DFT results

Crystal  Symmetry  Case  experiment  Theory  Remark  Result
trigonal TiPtSTe3  P3m1  -  -  r2SCAN+D3(BJ)  -  density of states N(E) averaged over approximately EF ± 0.4 eV 0.526 states/eV per atom; spin polarisation near the Fermi level 29.09 %; largest atomic spin magnetic moment 0.224 μB
monoclinic Hf6TiC5N2  Cm  neutral C vacancy (site 1 of 5), 42-atom cell  -  PBEsol  doubtful: the average over energy may be far from the value at the Fermi level itself, and can even change the other way  density of states N(E) averaged over approximately EF ± 0.4 eV 0.201 states/eV per atom
tetragonal Y2Ni4GeAs3  P-4m2  neutral Ni vacancy (site 1 of 3), 30-atom cell  -  SG4  -  density of states N(E) averaged over approximately EF ± 0.4 eV 0.489 states/eV per atom
orthorhombic MnFe3PdNi5  Pmm2  -  -  LDA  -  density of states N(E) averaged over approximately EF ± 0.4 eV 1.238 states/eV per atom; spin polarisation near the Fermi level -6.78 %; largest atomic spin magnetic moment 2.549 μB
Pd5AuAs  P4/mmm  neutral Au vacancy, 28-atom cell  -  rMS-RPBEl  -  density of states N(E) averaged over approximately EF ± 0.4 eV 0.671 states/eV per atom
cubic HfNiCuIn  F-43m  Ti dopant on a Hf site, 1 in 8  -  r2SCAN  -  density of states N(E) averaged over approximately EF ± 0.4 eV 0.414 states/eV per atom
rhombohedral ZnNbF6  R-3  neutral F self-interstitial, 32-atom cell  -  HSE06  doubtful: the average over energy may be far from the value at the Fermi level itself, and can even change the other way  density of states N(E) averaged over approximately EF ± 0.4 eV 0.364 states/eV per atom
rhombohedral YTiO3  R3c  -  YTiO3 (Pnma): ordered moment 0.753 μB (for Ti, 2 K, neutron powder diffraction)  LDA  -  density of states N(E) averaged over approximately EF ± 0.4 eV 0.493 states/eV per atom; spin polarisation near the Fermi level 36.69 %; largest atomic spin magnetic moment 0.653 μB
tetragonal Y3NbRu4  P4/mmm  Ni dopant on a Ru site (8-fold site), 1 in 16  -  r2SCAN  -  density of states N(E) averaged over approximately EF ± 0.4 eV 0.452 states/eV per atom
HfTiNbSi6  Cm  neutral Si vacancy (next to 1 Nb, 5 Si and 4 Ti), 36-atom cell  -  HSE03  -  density of states N(E) averaged over approximately EF ± 0.4 eV 0.455 states/eV per atom
tetragonal Ti2Pt2NiCuZn2  P-4m2  -  -  HSE06  -  density of states N(E) averaged over approximately EF ± 0.4 eV 0.528 states/eV per atom
Pd3Se8  R-3  Ni substituting for Pd, 1 in 9  -  PBEsol  doubtful: the cells may differ in a second way, such as a distortion that only some of them made, so their differences needn't come from the stated change  density of states N(E) averaged over approximately EF ± 0.4 eV 0.629 states/eV per atom
tetragonal LaIr4B4  P42/n  -  -  HSE06  -  density of states N(E) averaged over approximately EF ± 0.4 eV 0.217 states/eV per atom
B2 TiRu  -  -  -  LDA  -  density of states N(E) averaged over approximately EF ± 0.4 eV 0.308 states/eV per atom
hexagonal Mo5Ge3C  P63/mcm  B dopant on a C site, 1 in 4  -  vdW-DF3-opt1  -  density of states N(E) averaged over approximately EF ± 0.4 eV 0.756 states/eV per atom
tetragonal Mg2ScZn  P4mm  neutral Mg-on-Zn antisite defect, 32-atom cell  -  r2SCAN  -  density of states N(E) averaged over approximately EF ± 0.4 eV 0.625 states/eV per atom
Mg2PtGaO6  R3  -  -  r2SCAN  -  density of states N(E) averaged over approximately EF ± 0.4 eV 0.439 states/eV per atom
triclinic HfTi3CN2  P1  -  -  r2SCAN  -  density of states N(E) averaged over approximately EF ± 0.4 eV 0.338 states/eV per atom
cubic CaPb3  Pm-3m  neutral Ca-on-Pb antisite defect, 32-atom cell  -  SCAN+rVV10  doubtful  density of states N(E) averaged over approximately EF ± 0.4 eV 0.507 states/eV per atom
anti-ThCr2Si2-type La2BiO2  -  Lu dopant on a Bi site, 1 in 5  -  HSE06  doubtful: a missing or small moment may come from starting with too little spin, or none  density of states N(E) averaged over approximately EF ± 0.4 eV 0.140 states/eV per atom
orthorhombic TaNb2MoSe8  Pmm2  -  -  MS-B86bl  -  density of states N(E) averaged over approximately EF ± 0.4 eV 0.588 states/eV per atom
InSbTe2  -  Se substituting for Te (5-fold site) in a sheet, 1 in 16  -  r2SCAN  -  density of states N(E) averaged over approximately EF ± 0.4 eV 0.282 states/eV per atom
ZrAgZn2  P4/mmm  neutral Zn-on-Zr antisite, 32-atom cell  -  r2SCAN  -  density of states N(E) averaged over approximately EF ± 0.4 eV 0.479 states/eV per atom
rhombohedral TaMo6  R-3  -  -  PBEsol  -  density of states N(E) averaged over approximately EF ± 0.4 eV 0.556 states/eV per atom